MACE-MPA-0+D3(BJ) (machine-learned potential) gives monoclinic CdZn₃O₄ [Cm] (ordered P1 structure with 46% unlike-atom pairs) an average volume per atom of 13 A^3/atom.
PET-OMAD-S+D3(BJ) (machine-learned potential) gives tetragonal RbKHgO₂ [I4mm] (uniaxially strained by -2.4% along [001]) an average volume per atom of 21 A^3/atom.
PBEsol predicts that L11 PtCo [R-3m] has an average volume per atom of 13 A^3/atom. Experiment gives PtCo (P4/mmm) a volume of 13.34 Å³/atom (diffraction).
PBE predicts that hexagonal NdFeAuSi₃ [P6̄m2] has an average volume per atom of 17 A^3/atom.
PBEsol predicts that cubic Cs₂TeI₆ [Fm3̄m] has an average volume per atom of 43 A^3/atom.
GFN1-xTB (tight binding) predicts that rhombohedral SnGe₃ [R3m] (uniaxially strained by -2% along [0001]) has an average volume per atom of 26 A^3/atom.
PBE gives TbRhSi3 [I4mm] an average volume per atom of 17 A^3/atom.
PBEsol predicts that LuTa3O9 [P21/m] (-0.75% biaxial strain in the (100) plane) has an average volume per atom of 12 A^3/atom.
PBE+D3(BJ) predicts that cubic In₄PN₃ [P4̄3m] has an average volume per atom of 18 A^3/atom.
PBE gives cubic BaTiO3 [Pm-3m] an average volume per atom of 13 A^3/atom. Experiment gives BaTiO3 (Pm-3m) a volume of 12.87 Å³/atom (diffraction).
MACE-MPA-0 (machine-learned potential) gives monoclinic Sn₂CSi₅ [Cm] an average volume per atom of 20 A^3/atom.
r2SCAN+rVV10 predicts that tetragonal GeSn₂N₄ [I4̄2d] (external pressure of 4 GPa) has an average volume per atom of 12 A^3/atom.
PBEsol gives trigonal PtRu₂ [P3̄m1] an average volume per atom of 14 A^3/atom.
RPBE gives tetragonal Fe₂Co₃Pd₃ [P4̄m2] an average volume per atom of 13 A^3/atom.
SevenNet-l3i5 (machine-learned potential) gives Hf3ZrTiN5 [Imm2] (-1.5% biaxial strain in the (001) plane) an average volume per atom of 11 A^3/atom.
PET-OMat-S (machine-learned potential) gives orthorhombic CuZnPI [Pmm2] (external pressure of 1 GPa) an average volume per atom of 23 A^3/atom.
r2SCAN gives tetragonal ScGaN₂ [P4/mmm] an average volume per atom of 11 A^3/atom.
PBE predicts that rhombohedral NiFe [R3̄m] ((0001) plane strained biaxially by +1%) has an average volume per atom of 11 A^3/atom. Measurements on unstrained NiFe (P4/mmm) find a volume of 11.49 Å³/atom (diffraction).
PBE gives cubic RuAl₂Co [Fm3̄m] (external pressure of 20 GPa) an average volume per atom of 12 A^3/atom.
PBEsol predicts that orthorhombic Ti₂SiGe [Pmma] has an average volume per atom of 17 A^3/atom.
PET-OMAD-S (machine-learned potential) gives rhombohedral GeSi₇ [R3m] ((0001) plane strained biaxially by -3%) an average volume per atom of 19 A^3/atom.
PBE predicts that trigonal InAl₂P₃ [P3m1] (uniaxially strained by +2% along [11̄00]) has an average volume per atom of 23 A^3/atom.
MACE-MPA-0 (machine-learned potential) predicts that monoclinic V₂TaNbO₈ [C2/m] (uniaxially strained by +3% along [100]) has an average volume per atom of 12 A^3/atom.
CHGNet 0.3.0 (machine-learned potential) predicts that orthorhombic VRuO₄ [Cmmm] (uniaxially strained by +2.4% along [001]) (remark: doubtful: it relaxed to a cell whose proportions differ from the given one's by over 8%) has an average volume per atom of 11 A^3/atom.